First-principles data

HSE06 predicts that Ga₄SnS₇ in Pc has a calculated least direct gap of 3.56 eV and a calculated band gap with spin-orbit coupling of 3.31 eV. Measurements on Ga4SnS7 (Pc) find a band gap of 3.1 eV and a band gap of 3.1 eV (monoclinic). HSE06 gives PtSnTe in Pca2₁ a calculated least direct gap of 0.37 eV and a calculated band gap with spin-orbit coupling of 0.15 eV. HSE06 gives K3SbSe4 in I-43m a calculated least direct gap of 2.39 eV. HSE06 predicts that Y₄Al₄O₁₁ in P1 has a calculated least direct gap of 3.01 eV and a calculated band gap with spin-orbit coupling of 2.77 eV. HSE06 predicts that Mg3N2 in Ia-3 has a calculated least direct gap of 2.78 eV. Experimentally, it has a band gap of 2.8 eV (anti-bixbyite). HSEsol gives Y₃SbO₆ in R3 a calculated least direct gap of 3.63 eV, a calculated band gap with spin-orbit coupling of 3.53 eV, a density of 5.39 g/cm³ and an energy above competing phases of 183 meV/atom. HSE06 predicts that K₃SmSb₂O₆ in P3̄m1 (remark: 4f levels left out) has a calculated least direct gap of 4.32 eV and a calculated band gap with spin-orbit coupling of 3.88 eV. HSE06 predicts that manganese selenite in Pnma has a calculated least direct gap of 4.61 eV. HSE06 predicts that Ca3GeN3 in R-3 has a calculated least direct gap of 1.67 eV, a density of 3.45 g/cm³ and an energy above competing phases of -9 meV/atom. HSE06 predicts that DyZnAsO in P4/nmm (remark: 4f levels left out) has a calculated least direct gap of 1.76 eV and a calculated band gap with spin-orbit coupling of 1.65 eV. HSE06 predicts that SrGeSe₂ in P2₁/c has a calculated least direct gap of 1.99 eV and a calculated band gap with spin-orbit coupling of 1.98 eV. HSE06 gives Gd2MgIrO6 in P21/c a calculated least direct gap of 1.40 eV.